compound & symmetry & functional & remark & volume [Å³/atom] & lab value \\
\hline
SrCaNiSi$_{3}$ & P$\bar{6}$2m & DFT-r2SCAN & - & 20.7 & - \\
CdSnS$_{2}$ & P6$_{3}$mc & DFT-HSE06 & - & 26.7 & - \\
Sr$_{2}$ZnO$_{3}$ & C2/c & r2SCAN+D3(BJ)-ATM & - & 14.9 & - \\
MgAg$_{3}$In$_{3}$ & R$\bar{3}$ & DFT-r2SCAN & - & 22.2 & - \\
HfNbCoSi2 & C2/m & DFT-r2SCAN & - & 14.7 & - \\
CsRbOsO$_{4}$ & I$\bar{4}$ & DFT-HSE06 & - & 27.8 & - \\
Mg3CuAl3Ge2 & P-62m & HSE12s & - & 17.5 & - \\
Ca$_{5}$Mg & P$\bar{6}$m2 & MEAM (force field) & - & 39.6 & - \\
WPt3Cu2 & P4/mmm & DFT-PBEsol & - & 13.9 & - \\
HfCoSi$_{2}$ & Cmcm & DFT-r2SCAN & - & 14.2 & - \\
Bi$_{4}$SeS$_{3}$Cl$_{4}$ & Pm & PET-OMat-S+D3(BJ) (machine-learned potential) & - & 25.9 & - \\
RhCo$_{3}$Ni$_{2}$Al$_{6}$ & C2/m & CHGNet 0.3.0 (machine-learned potential) & - & 12.1 & - \\
Pt3CuAl6 & P3m1 & DFT-r2SCAN & - & 15.7 & - \\
LaPtSi & Fdd2 & DFT-r2SCAN & - & 22.2 & - \\
SrMg$_{6}$AlIn & P4mm & WC & - & 24.7 & - \\
Ta$_{4}$NbC$_{4}$ & I4/m & DFT-PBEsol & - & 12.0 & - \\
1T'-tantalum(IV) telluride & C2/m & HSE06+D3(BJ) & - & 24.1 & volume 26.32 Å³/atom (diffraction) \\
Tl$_{2}$MnBr$_{2}$Cl$_{4}$ & I4/mmm & DFT-r2SCAN & - & 27.1 & - \\
Sc6RuP2 & P-62m & DFT-r2SCAN & - & 19.2 & - \\
TaPd$_{2}$Cu & P4/mmm & MACE-MPA-0 (machine-learned potential) & - & 15.2 & - \\
ZrTi$_{3}$Mn$_{2}$ & P4/mmm & HISS & - & 15.5 & - \\
Fe$_{5}$Co$_{6}$Al & Immm & DFT-r2SCAN & - & 11.5 & - \\
Ag$_{2}$AlGaCl$_{2}$Br$_{6}$ & P1 & PET-OMat-S (machine-learned potential) & - & 35.8 & - \\
Be$_{4}$SiC$_{3}$N$_{8}$ & C2 & DFT-HSE06 & - & 6.6 & - \\
K$_{3}$Na$_{3}$As$_{2}$PH$_{3}$ & R3 & PET-MAD-S 1.6 (machine-learned potential) & - & 23.6 & - \\
AgAlSe2 & R-3m & r2SCAN-L & - & 23.3 & AgAlSe2 (I-42d): volume 23.83 Å³/atom (diffraction) \\
Zr4Pt4SnGeSi2 & Pm & PBE0 & - & 19.6 & - \\
Be$_{6}$CdHgS$_{8}$ & F$\bar{4}$3m & SCAN0 & - & 16.7 & - \\
Y2ScIrGa3Sn2 & Amm2 & DFT-PBEsol & - & 20.5 & - \\
CaPd$_{4}$P$_{2}$ & P4$_{2}$/mnm & DFT-PBEsol & - & 15.7 & - \\
Ag$_{4}$GaSnSb$_{2}$ & Pmm2 & PET-MAD-S 1.6 (machine-learned potential) & doubtful: it relaxed to a cell whose proportions differ from the given one's by over 8% & 21.3 & - \\
Cs$_{4}$RbKAs$_{2}$ & P$\bar{6}$m2 & PET-OMAD-S (machine-learned potential) & - & 43.4 & - \\